Simulation summary

CoNiCu (I4mm) / vdW-DF-cx / net spin moment 0.72 Bohr magnetons per atom
Rh2Co3 (Fmmm), at 5 GPa / DFT (PBEsol) / average volume per atom 11.9 A^3/atom
C6H7N3O3 (P21/c) / r²SCAN+D3(BJ) / average volume per atom 8.8 A^3/atom [measured: volume = 8.66 Å³/atom (120 K, diffraction)]
Be4HgTe5 (I-4m2) / PET-OMat-S+D3(BJ) (machine-learned potential) / arithmetic mean of the Voigt and Reuss shear moduli 30.71 GPa / VRH-averaged elastic modulus E 78.06 GPa / c11 102.1 GPa / c12 23.78 GPa / c13 43.00 GPa / c33 87.35 GPa
RbNaPb2Bi2 (P3m1) / PET-OMat-S (machine-learned potential) / formation energy from the elements -0.18 eV atom⁻¹
C14H14I6Sn (Cc), at 3 GPa / r2SCAN meta-GGA / calculated direct band gap 0.721 eV
NbSiC2 (P3m1) / PET-OMat-S (machine-learned potential) / average volume per atom 12.5 A^3/atom
BaNiCu2 (R3m), biaxially strained by -2% in the (0001) plane / DFT-LDA / near-Fermi-level density of states (DOS, window half-width ≈ 0.2 eV) 0.567 states/eV per atom / ⟨vF⟩ 4.718 10⁵ m/s
Ba4Sr3MgGe4 (Pm), biaxially strained by +2.25% in the (001) plane / vdW-DF-C09 / calculated E_gap 0.17 eV
Mg2ZnO3 (P-3m1) / DFT (PBEsol) / incompressibility 169 GPa
MoTlOF2 (P4/mmm), chemically ordered, P4/mmm / DFT (PBEsol) / lattice parameter a 4.304 Å / lattice parameter c 3.841 Å / mass density 8.269 g/cm^3 / nearest-neighbor distance averaged over all atoms 2.206 Å
BaCaSnO4 (Cmc21), same cell size and shape as BaSrSnO4 / GW (G₀W₀@HSE06) / calculated E_gap 4.74 eV
InB3N4 (Cm) / r²SCAN+rVV10 / average volume per atom 10.1 A^3/atom
LiCu3ZrTe4 (P-43m) / AM05 (remark: without LO-TO splitting) / maximum zone-center phonon frequency (no LO-TO splitting) 347 1/cm
Ag2Ta2Se5S (Cm), +2% [010] uniaxial strain / r2SCAN meta-GGA / average volume per atom 21.2 A^3/atom
alpha-tungsten monocarbide, -2.4% [1-100] uniaxial strain / r2SCAN meta-GGA / average Poisson strain 0.532 %
NaAg3VTe4 (P-43m) / r2SCAN meta-GGA / average volume per atom 31.6 A^3/atom
Sr2Zn4GeSi3 (P-4m2) / sX-LDA / calculated E_gap 0.00 eV
Sc2CI2 (P-3m1), biaxially strained by -0.5% in the (0001) plane / r²SCAN+D3(BJ) / average volume per atom 22.9 A^3/atom
Pb3SiC (Ima2) / DFT (PBEsol) / formation energy from the elements 0.51 eV atom⁻¹
calcium scandium oxide (CaSc2O4) (Pnma), at 5 GPa / rigid-ion Morse (force field) / average volume per atom 11.5 A^3/atom [measured: CaSc2O4 (Pnma) at ambient pressure: volume = 12.20 Å³/atom (diffraction)]
PbZrO3 (Amm2), -0.75% uniaxial strain along [001] / DD-r²SCANH / calculated direct band gap 4.543 eV
Cd2ZnSe2Te (P3m1) / Stillinger-Weber (force field) (remark: without LO-TO splitting) / maximum zone-center phonon frequency (no LO-TO splitting) 298 1/cm
CaPS3 (R-3), +3% [1-100] uniaxial strain / PET-OMat-S+D3(BJ) (machine-learned potential) / average volume per atom 23.0 A^3/atom